Calculated properties

[PET-MAD-S 1.6 (machine-learned potential)] RhLiCu4 [F-43m, no. 216]: average volume per atom = 12.5 Å³ per atom
[MEAM (force field)] L12 TiPt3 [Pm-3m], at 12 GPa: average volume per atom = 14.7 Å³ per atom [measured: TiPt3 (Pm-3m) at ambient pressure: volume = 14.80 Å³/atom (diffraction)]
[r2SCAN+D3(BJ)] NaSnAs [P63mc]: average volume per atom = 26.5 Å³ per atom
[PBEsol] Cu2CrInO4 [C2/m, no. 12] (remark: not the ground state): average volume per atom = 12.1 Å³ per atom